Calculations on intermetallic TiTaGaAl (Pmmm) with MACE-MPA-0 (machine-learned potential) yield a bulk modulus B of 145 GPa.
With DFT (PBEsol), we obtain for intermetallic Hf₃NbAl₂ (C2/m) a DOS within ~0.4 eV of EF of 0.796 states/eV per atom.
With r²SCAN+SOC, we obtain for the cadmium cobalt phosphide CdCo₂P₂ (I4/mmm) (+0.75% (100) biaxial strain) a computed bandgap energy of 0.00 eV.
With HSE06 hybrid DFT, we obtain for MgHfN2 (I41/amd) a computed smallest valence-to-conduction band gap at the same k-point of 1.795 eV.
Calculations on the indium aluminum telluride InAlTe₃ (P2₁/m) with HSE06+D3 yield a wavenumber of the lowest-lying optical phonon at the Brillouin zone centre (negative if imaginary) of 12.20 1/cm.
Calculations on ordered Sc₀.₅Al₀.₅N (Cm) (keeping the ScGaN₂ lattice) with DFT (PBEsol) (remark: without LO-TO splitting) yield a highest-frequency Γ mode without LO–TO splitting of 699 1/cm.
Calculations on AgGaGeSe₄ (I-4) with PBEsol0 yield a computed bandgap energy of 2.77 eV. When AgGaGeSe4 (tetragonal) is measured, the band gap is 2.27 eV.
Calculations on the barium lead selenide BaPbSe₂ (P6₃/mmc) with DFT-LDA (remark: doubtful: it includes the strain energy of another functional's geometry) yield a ΔEf of -1.24 eV/atom.
Calculations on B20 RuGe (P2₁3) with GW (G0W0 from HSE06) (remark: doubtful) yield a computed bandgap energy of 0.54 eV. When it is measured, the band gap is 0.15 eV (B20 cubic, ceramic, electrical resistivity).
Calculations on ordered W₀.₆₂₅Mo₀.₃₇₅ (P4/mmm) with HSE06 hybrid DFT yield a cell volume per atom of 15.7 Å³/atom.
Calculations on Ba₃Mg₃SbAs₂H₃ (R3) with HSE06 hybrid DFT yield a computed bandgap energy of 2.38 eV.
Calculations on TiMoS₂Se₂ (P-6m2) with rVV10 yield a DOS within ~0.2 eV of EF of 0.515 states/eV per atom, a Voigt–Reuss–Hill shear modulus of 23.65 GPa, a VRH Young's modulus of 61.04 GPa, a c11 of 153.0 GPa, a c12 of 47.28 GPa and a c13 of 15.40 GPa.